Simulation summary

Co<sub>3</sub>CdGe<sub>2</sub> [P6/mmm, no. 191] was studied in MACE-MPA-0 (machine-learned potential) (remark: without LO-TO splitting), where its highest Γ-point phonon frequency equals 265 cm⁻¹.

Within PET-MAD-S 1.6 (machine-learned potential), PtSrAs [P6<sub>3</sub>/mmc, no. 194] is found to have an atomic volume of 23.9 Å3/atom.

Within r2SCAN, AlN (-1% uniaxial deformation along [0001]) (remark: without LO-TO splitting) is found to have a highest Γ-point phonon frequency of 747 cm⁻¹. As measured, AlN (F-43m) has a highest zone-centre phonon of 646 cm⁻¹ (film, infrared spectroscopic ellipsometry).

Within SevenNet-l3i5 (machine-learned potential), ZnCuAuPd [Pmmm, no. 47] is found to have a ΔE<sub>f</sub> of -0.29 eV/atom.

LuVO4 [Cmcm] was studied in HSE06, where its computed lowest direct bandgap equals 4.868 eV. Measurements on LuVO4 (I41/amd) find a band gap of 3.8 eV (single crystal).

ScInS2 [R-3m] (-1.5% biaxial strain in the (0001) plane) was studied in SCAN0, where its computed VBM–CBM gap equals 1.66 eV.

YHOSe [P2<sub>1</sub>/m, no. 11] ((001) biaxial strain, ε = -1.5%) was studied in WC, where its strain-induced change in total energy equals 3.250 meV/atom and its mean biaxial stress (tension positive) equals -2.069 GPa.

Within r2SCAN, Cd<sub>2</sub>GeSiAs<sub>4</sub> [I-4, no. 82] is found to have an atomic volume of 24.6 Å3/atom.

CuAu<sub>2</sub>Mo [P4mm, no. 99] was studied in WC, where its computed VBM–CBM gap equals 0.00 eV.

Cs3RbAu2P2 [Pm] was studied in PBEsol (remark: doubtful), where its mean electronic dielectric constant ε<sub>∞</sub> equals 7.377 and its static refractive index n(0) averaged over directions equals 2.716.

Within HSE06+D3(BJ), Zn<sub>2</sub>SiGeSe<sub>6</sub> [R3, no. 146] (+0.75% uniaxial deformation along [0001]) is found to have a computed VBM–CBM gap of 1.03 eV.

Within r2SCAN, Al<sub>4</sub>InPAs<sub>4</sub> [Imm2, no. 44] is found to have an atomic volume of 23.4 Å3/atom.

CdN<sub>2</sub> [P6/mmm, no. 191] was studied in HSE06, where its computed VBM–CBM gap equals 0.00 eV.

Cs2KMoBrF5 [I4mm] (-1.5% biaxial strain in the (001) plane) was studied in GAM, where its net magnetization equals 0.30 μ_B/atom.

Within PBEsol, Mg4S2SeTe [Cm] is found to have a D<sub>calc</sub> of 2.955 g/cm³, an average nearest-neighbor distance ⟨d<sub>NN</sub>⟩ of 2.512 Å, a lattice parameter along the a axis of 15.30 Å, a lattice constant b of 4.215 Å, a cell length c of 7.258 Å and a conventional unit cell angle β of 117.9 °.

W<sub>2</sub>ZrN<sub>3</sub> [R32, no. 155] was studied in PBEsol, where its K<sub>0</sub> equals 353 GPa.

Within WC, RuMn<sub>2</sub>Cr [Fm-3m, no. 225] (using the CrMn<sub>2</sub>Ni cell parameters) (remark: doubtful) is found to have a computed VBM–CBM gap of 0.00 eV.

RuCaSr<sub>2</sub>Se<sub>6</sub> [I4/m, no. 87] was studied in SevenNet-0 (machine-learned potential), where its lowest zone-centre optic mode frequency (negative when imaginary) equals 20.96 cm⁻¹.

Ge5Si [P3m1] (+1.6% uniaxial strain along [0001]) was studied in PBEsol+SOC (remark: doubtful: the gap is so narrow that the bands may be crossed or inverted), where its computed lowest direct bandgap equals 0.139 eV.

Within PBEsol, AlMoTi<sub>2</sub>C<sub>2</sub> [P6<sub>3</sub>mc, no. 186] is found to have an atomic volume of 12.1 Å3/atom.

Within r2SCAN, Sn<sub>2</sub>Si<sub>2</sub>CGe<sub>3</sub> [Amm2, no. 38] (P = 6 GPa) is found to have an atomic volume of 20.1 Å3/atom.

Al<sub>2</sub>AgNaS<sub>4</sub> [I-4, no. 82] ((001) biaxial strain, ε = -2%) was studied in HISS (remark: without LO-TO splitting), where its highest Γ-point phonon frequency equals 456 cm⁻¹.

ordered NiGa<sub>0.5</sub>Al<sub>0.5</sub> [P4/mmm, no. 123] was studied in RPA@r2SCAN, where its ΔE relative to Fm-3m equals -21.73 meV/atom.

Within MACE-MPA-0 (machine-learned potential), RuBaSb [P4/nmm, no. 129] is found to have a G<sub>H</sub> of 24.31 GPa, an E<sub>VRH</sub> of 58.71 GPa, a C<sub>11</sub> of 82.17 GPa, a C<sub>12</sub> of 22.83 GPa, a C<sub>13</sub> of 19.73 GPa and a C<sub>33</sub> of 36.38 GPa.

IrTiZr [Imma, no. 74] was studied in r2SCAN, where its λ<sub>ep</sub> equals 0.362 and its mean free path of electrons at 300 K equals 4.226 nm.

Sr2CuO2I [R-3m] was studied in PBEsol (remark: doubtful: two programs disagree under PBEsol), where its average electron effective mass equals 0.55 m_0.

Within r2SCAN, SbTe [I4/mmm] is found to have a near-Fermi-level density of states (DOS, window half-width ≈ 0.2 eV) of 0.348 states/eV per atom and a ⟨v<sub>F</sub>⟩ of 12.37 10⁵ m/s.

GaCuRhTi [F-43m, no. 216] was studied in revTPSS, where its atomic volume equals 13.6 Å3/atom.

Within r2SCAN, Cu<sub>2</sub>AgPS<sub>4</sub> [Pmn2<sub>1</sub>, no. 31] (+1.6% uniaxial deformation along [010]) is found to have a longest Cu–X distance (X = first-shell neighbor) of 2.318 Å and an average lateral strain of -0.497 %.

Within r2SCAN, NaLiCdTiO4 [I-4] is found to have a lowest zone-centre optic mode frequency (negative when imaginary) of 141.6 cm⁻¹, a mean electronic dielectric constant ε<sub>∞</sub> of 3.374, a static refractive index n(0) averaged over directions of 1.837 and a birefringence (n<sub>e</sub> − n<sub>o</sub>) of 0.057.

GaAgTi [Amm2, no. 38] was studied in LDA, where its atomic volume equals 15.6 Å3/atom.

Hg<sub>2</sub>Be<sub>2</sub>SeS<sub>3</sub> [Pm, no. 6] was studied in r2SCAN, where its mean interatomic distance between sulfur and its 2 nearest neighbouring atoms equals 2.139 Å and its mean interatomic distance between selenium and its 2 nearest neighbouring atoms equals 2.265 Å.